Calculated properties

Ge1 Si3 Ti2 W2 (Pmm2), (010) in-plane biaxial strain of +2%
functional: GGA-PBEsol
density of states within about 0.2 eV of the Fermi level: 0.446 states/eV per atom
energy relative to the unstrained cell: 8.570 meV/atom
mean in-plane stress, positive in tension: 4.506 GPa

Al1 Ga3 N4 (R-3m), (0001) in-plane biaxial strain of +0.75%
functional: r2SCAN+D3(BJ)
calculated smallest direct gap: 1.858 eV
experimental value: Al1 Ga3 N4 (alloy, P63mc): band gap = 3.95 eV (film, 106 nm, 300 K, spectroscopic ellipsometry)

Pt4 Se7 Te1 (Cm), (001) in-plane biaxial strain of -0.8%
functional: r2SCAN+D3(BJ)
lattice constant a: 10.30 Å
lattice constant b: 7.487 Å
lattice constant c: 8.370 Å
density: 9.575 g/cm³
mean distance to the nearest neighbour: 2.524 Å
shortest distance from Pt to its first shell of neighbours: 2.504 Å

β-Cu2HgI4 (I-42m), -2.4% biaxial strain in the (100) plane
functional: GFN1-xTB (tight binding)
calculated smallest direct gap: 2.852 eV
experimental value: Cu2HgI4 (I-42m): band gap = 1.96 eV (film, optical measurement)

wurtzite MgSe (P6_3mc)
functional: GGA-PBEsol
bulk modulus: 48 GPa
experimental value: MgSe (Fm-3m): bulk modulus = 62.8 GPa (powder, energy-dispersive X-ray diffraction under pressure)

Al2 Co1 Ru1 (I4/mmm), [100] axis strained uniaxially by +2%
functional: MACE-MPA-0 (machine-learned potential)
energy relative to the unstrained cell: 4.629 meV/atom
uniaxial stress, positive in tension: 5.842 GPa

Cu2 O7 V2 (C2/m), sheared by +2.25% between the [100] and [010] axes
functional: PBE+U
magnetic moment: 0.00 μB/atom

F5 Li2 O1 Sb1 (P3_1)
functional: MACE-MPA-0 (machine-learned potential)
volume: 11.9 Å³/atom

Al2 Cu1 (I4/mcm), 9 GPa
functional: SevenNet-0 (machine-learned potential)
enthalpy relative to the I4/mmm structure: -26.81 meV/atom

Co1 Pd1 (P3m1), [1-100] axis strained uniaxially by +0.75%
functional: GGA-PBEsol
magnetic moment: 1.07 μB/atom
experimental value: unstrained Co1 Pd1 (Fm-3m): saturation moment per atom = 1.16 μB (extrapolated to 0 K and infinite field, magnetic induction)

LiNbO3-type ZnSnO3 (R3c)
functional: r2SCANh
calculated smallest direct gap: 2.554 eV
experimental value: band gap = 3.4 eV

Ba3Au2 (R-3)
functional: GGA-PBEsol
volume: 35.9 Å³/atom

O4 Ta1 V1 (P-4m2), 4.5 GPa
functional: GGA-PBEsol
lattice constant a: 3.409 Å
lattice constant c: 4.944 Å
density: 8.551 g/cm³
mean distance to the nearest neighbour: 1.984 Å
mean distance from the V site to its 4 nearest neighbours: 1.995 Å

In2 Na1 Sr1 (Fm-3m), ε = -2.4% along [110], all other strain components zero
functional: PET-OMat-S (machine-learned potential)
energy relative to the unstrained cell: 2.481 meV/atom
uniaxial stress, positive in tension: -1.126 GPa

Ga4 Mn1 (Im-3m)
functional: GGA-PBE
largest spin moment on one atom: 1.212 μB
experimental value: ordered moment = 0.8 μB (cubic PtHg4 type, for Mn, 1.5 K, neutron powder diffraction)

Mn1 Ni1 Se2 (R-3m)
functional: r²SCAN
calculated band gap: 0.00 eV

Ge1 N8 Si2 Sn3 (Pm)
functional: SevenNet-0 (machine-learned potential)
lowest optical phonon at the zone centre (negative if imaginary): 74.94 cm⁻¹

NbWMo5 (Fmm2), -0.8% uniaxial strain along [001]
functional: MS2
density of states within about 0.2 eV of the Fermi level: 0.504 states/eV per atom

GeZrN2 (R-3m)
functional: rVV10
volume: 13.4 Å³/atom

Al4 Cu1 Ni3 (P4/mmm)
functional: PET-OMat-S (machine-learned potential)
shear modulus (Hill average): 67.49 GPa
Young's modulus (Hill average): 175.7 GPa
elastic constant C11: 270.4 GPa
elastic constant C12: 46.40 GPa
elastic constant C13: 127.3 GPa
elastic constant C33: 187.5 GPa

O2 Ti1 (C2/c)
functional: r2SCANh
calculated smallest direct gap: 4.953 eV
experimental value: O2 Ti1 (anatase, I41/amd): smallest direct gap = 3.5 eV

Ba1 O3 Re1 (P6_3mc), (0001) in-plane biaxial strain of -2%
functional: PET-OMAD-S (machine-learned potential)
energy relative to the unstrained cell: 5.070 meV/atom
mean in-plane stress, positive in tension: -2.964 GPa

β-Fe2PO5 (I41/amd), +1% biaxial strain in the (001) plane
functional: GGA-PBEsol
strain normal to the (001) plane: -1.168 %

Cu1 Gd1 In1 O4 (I4mm), 6 GPa
functional: LAK
remark: doubtful
density of states within about 0.2 eV of the Fermi level: 0.098 states/eV per atom
spin polarisation near the Fermi level: -10.26 %

Ge1 O8 Si3 (C2), sheared by +3.38% between the [010] and [001] axes
functional: PBE+SOC
calculated band gap: 4.80 eV

Ge1 Si7 (P-4m2)
functional: GGA-PBE
remark: without LO-TO splitting
highest zone-center phonon: 493 cm-1

Rh2 Ti1 W1 (P4/mmm)
functional: TPSS
density of states within about 0.2 eV of the Fermi level: 0.870 states/eV per atom
mean Fermi velocity: 3.940 10⁵ m/s

Hg3 Se1 Te2 (P3m1), [0001] axis strained uniaxially by -1.2%
functional: PET-OMAD-S (machine-learned potential)
volume: 32.6 Å³/atom

O6 Pb2 Sn1 Ti1 (P4/mmm), 12 GPa
functional: HSE
calculated smallest direct gap: 3.770 eV

wurtzite GaSb (P6_3mc), ε = -1.5% along [0001], all other strain components zero
functional: MACE-MPA-0+D3(BJ) (machine-learned potential)
remark: without LO-TO splitting
highest zone-center phonon: 220 cm-1
experimental value: GaSb (F-43m): highest zone-centre phonon = 226 cm⁻¹ (by Raman scattering, on a bulk sample)

NbZrO4 (P-4m2)
functional: MACE-MPA-0 (machine-learned potential)
elastic constant C11: 314.8 GPa
elastic constant C12: 225.0 GPa
elastic constant C13: 83.54 GPa
elastic constant C33: 280.6 GPa
elastic constant C44: -35.87 GPa

C2 Hf1 N2 Nb3 (P-6m2), cell parameters taken from TiNb3C2N2
functional: MACE-MPA-0 (machine-learned potential)
bulk modulus: 396 GPa